r2SCAN50 run on MgPb₂S₂Se (space group I4/mmm), pressure: 8 GPa finished: calculated lowest direct band-gap energy E_dir = 3.323 eV
r2SCAN0 run on anatase hafnium dioxide, pressure: 6 GPa finished: calculated lowest direct band-gap energy E_dir = 7.630 eV; vs expt.: HfO2 (monoclinic, P21/c) at ambient pressure: smallest direct gap 5.61 eV (powder, 300 K, diffuse reflectance)
rev-vdW-DF2 run on lithium barium antimonide (LiBaSb) (space group P6̄m2) finished: calculated lowest direct band-gap energy E_dir = 0.608 eV
r2SCAN+D3(BJ) run on ordered Zr₀.₂₅Ti₀.₇₅S₂ (space group R3̄m) finished: calculated lowest direct band-gap energy E_dir = 0.311 eV